DFT results

1. rock-salt TiC [Fm-3m]: rVV10 average volume per atom 10.3 A^3/atom; vs observed: volume = 10.13 Å³/atom (diffraction)
2. TiNi2Sn [No. 225]: LDA average volume per atom 13.3 A^3/atom; vs observed: volume = 14.11 Å³/atom (diffraction)
3. nitratine (nitrate of soda) [No. 167], at 5 GPa: MACE-MPA-0 (machine-learned potential) average volume per atom 11.6 A^3/atom; vs observed: NaNO3 (R-3c) at ambient pressure: volume = 12.28 Å³/atom (diffraction)
4. In2AlP3 [No. 119]: r²SCAN+D3(BJ) average volume per atom 23.5 A^3/atom
5. MgZn2Se2Te [No. 156]: GGA-PBE average volume per atom 26.7 A^3/atom
6. Ba2NH (barium hydride nitride) [No. 166], +1% biaxial strain in the (0001) plane: GGA-PBE average volume per atom 24.5 A^3/atom; vs observed: unstrained Ba2NH (R-3m): volume = 23.97 Å³/atom (293 K, diffraction)
7. zinc-blende ZnS [F-43m], -1.5% biaxial strain in the (001) plane: r²SCAN average volume per atom 19.3 A^3/atom; vs observed: unstrained ZnS (F-43m): volume = 19.78 Å³/atom (diffraction)
8. Ba2MoWO8 [No. 82]: PET-OMAD-S (machine-learned potential) average volume per atom 16.5 A^3/atom
9. Na2O (disodium oxide) [No. 225], -1% uniaxial strain along [001]: LAK average volume per atom 13.7 A^3/atom; vs observed: unstrained Na2O (Fm-3m): volume = 14.25 Å³/atom (diffraction)
10. Al4SbP3 [No. 215]: GGA-PBE average volume per atom 22.9 A^3/atom
11. Ti2AlN [No. 194], +1.2% biaxial strain in the (0001) plane: GGA-PBEsol average volume per atom 13.1 A^3/atom
12. hcp hafnium metal [No. 194]: PET-OMAD-S (machine-learned potential) average volume per atom 21.7 A^3/atom; vs observed: volume = 22.38 Å³/atom (diffraction)